Calculated properties

Crystal, Space group, System, Functional, Volume [Å³/atom], expt.
Ti₃Ge, I4/mmm, -, r2SCAN, 16.1, -
MoTlOCl₄, C2, +0.75% biaxial strain in the (100) plane, vdW-DF-C09, 22.0, -
Mo₂Co, I4/mcm, -, PET-OMat-S (machine-learned potential), 14.0, -
LaCu₅F₈, I4̄m2, -, PET-MAD-S 1.6 (machine-learned potential), 15.4, -
CaMgTe2, R-3m, -2.4% biaxial strain in the (0001) plane, PBEsol, 27.5, -
TaRu₃AlZn, I4/mmm, -, MACE-MPA-0 (machine-learned potential), 14.6, -
BSiAsN₄, R3, -, PBEsol, 13.1, -
MgLaNi2P2, P-3m1, -0.5% biaxial strain in the (11-20) plane, LDA, 15.1, -
Mn₂FeGe, P4/mmm, -, PBEsol, 11.6, -
PbHOBr, P6₃mc, -, LDA, 18.7, -
CdBe4S2Se3, Imm2, +3% uniaxial strain along [010], SCAN+rVV10, 18.0, -
Cd₂Ag₃, Immm, -4.5% uniaxial strain along [001], HSE06, 18.6, -
Cs₂AgAuTe₂, P6̄m2, -, PBEsol, 35.7, -
Ag₂CuAl, P4/mmm, -, r²SCAN+SOC, 15.1, -
ordered Hg₀.₂₅Zn₀.₇₅S₀.₂₅Se₀.₇₅, Cm, -, r2SCAN, 23.4, -
ordered MoSe₀.₅Te₁.₅, Pm, +3% uniaxial strain along [100], HSE06+D3(BJ), 22.4, -
Na₂SnH₆, Fm3̄m, -, PBEsol, 11.8, -
CdI2-type vanadium ditelluride, -, -4.5% biaxial strain in the (0001) plane, r²SCAN+D3(BJ), 25.1, unstrained VTe2 (C2/m): volume 24.47 Å³/atom (diffraction)
InLaPt₂Al₂, P3̄m1, -, LDA, 19.3, -
ordered Sr₀.₅Ca₁.₅GeO₄, Pm, -, rigid-ion Morse (force field), 12.4, -
NOIF4, I4cm, at 3 GPa, HSE06+D3, 14.6, -
nickel digermanide, Pnnm, -, HSE06, 15.2, -
GeBi4Te7, P-3m1, -3% biaxial strain in the (0001) plane, LDA, 30.9, -
Ti₂MoC₂Si, P6₃mc, -, PBEsol, 11.6, -